Computed values

According to MACE-MPA-0+D3(BJ) (machine-learned potential), As$_2$O$_6$U (space group C2/m, no. 12) has a Hill shear modulus of 28.26 GPa, a Hill-averaged Young's modulus of 69.00 GPa, a largest normal-mode wavenumber at the simulation cell's Brillouin-zone center of 836.4 cm⁻¹, a Poisson's ratio (Voigt–Reuss–Hill average) of 0.221, a polycrystalline longitudinal elastic wave velocity v$_l$ of 3.510 km/s and a speed of sound (shear waves, polycrystal) of 2.101 km/s. According to hybrid DFT (HSE06), Au$_2$InSn (space group P$\bar{6}$m2, no. 187) (superlattice with 3/3 periodicity) has a calculated E$_{gap}$ of 0.00 eV. According to PET-OMAD-S (machine-learned potential), hexagonal cadmium(II) sulfide has a Hill shear modulus of 16.60 GPa, a Hill-averaged Young's modulus of 45.60 GPa, an elastic modulus C$_{11}$ of 83.29 GPa, an elastic modulus C$_{12}$ of 52.24 GPa, an elastic modulus C$_{13}$ of 44.05 GPa and an elastic modulus C$_{33}$ of 94.22 GPa. Experimentally, it has a shear modulus of 15 GPa (hexagonal, 293 K, polycrystal average from single-crystal data), a Young's modulus of 42 GPa, a C11 of 83.1 GPa (single crystal, 298 K), a C12 of 50.4 GPa (single crystal, 298 K), a C13 of 46.2 GPa (hexagonal, single crystal, constant electric field) and a C33 of 93.8 GPa (hexagonal, class 6mm). At the DFT (r2SCAN) level, CuNiRh$_8$ (space group P4/nmm, no. 129) (superlattice with 2/2 periodicity) shows a V/N of 13.3 A^3/atom. At the DFT (r2SCAN) level, Cr3Si-type Nb$_3$Si shows an a of 5.095 Å, a theoretical density of 7.703 g/cm^3, an average nearest-neighbor distance of 2.623 Å and an average bond length from Nb to its 14 closest atoms of 2.961 Å. In the lab, it shows a = 5.12 Å (A15, metastable, made by explosive compression). In the lab, Nb3Si (Ni3P type) shows a density of 7.3 g/cm³. At the r2SCAN+D3(BJ) level, an isolated sheet of HSe$_2$V (two monolayers stacked with a 180° twist, selenium above hydrogen) shows an E$_{vac}$ − E$_{CBM}$ of 4.44 eV. According to r2SCAN+D3(BJ), an isolated sheet of boron monoselenide (bilayer, 180° twist, Se on top of Se) has an E$_{vac}$ − E$_{CBM}$ of 2.95 eV. At the PET-OMAD-S (machine-learned potential) level, LaAlTe2 (space group Pm) shows a V/N of 28.4 A^3/atom. At the DFT (r2SCAN) level, Ni$_2$Sc$_3$Ti (space group P4/mmm, no. 123) shows a formation enthalpy of -0.26 eV/atom. According to DFT-PBEsol, ZrCu2Ag3 (space group Imm2) has a V/N of 15.7 A^3/atom. At the DFT-PBEsol level, As$_2$Ca$_2$EuMg$_2$P$_2$Sr (space group Cm, no. 8) (superlattice with 1/1 periodicity) shows an average bond length from Sr to its 9 closest atoms of 3.328 Å and an average bond length from Eu to its 9 closest atoms of 3.263 Å. According to MACE-MPA-0 (machine-learned potential), CrMnO$_4$ (space group Cmcm, no. 63) (remark: not the ground state) has a V/N of 13.7 A^3/atom. Experimentally, it has a volume of 12.84 Å³/atom (298 K, diffraction).